Calculated properties

formula & symmetry & functional & calculated least direct gap [eV] & lab value \\
\hline
SrGeO3 (strontium germanate) & #19 & DFT-HSE06 & 5.42 & SrGeO3 (cubic perovskite, Pm-3m): smallest direct gap 3.5 eV \\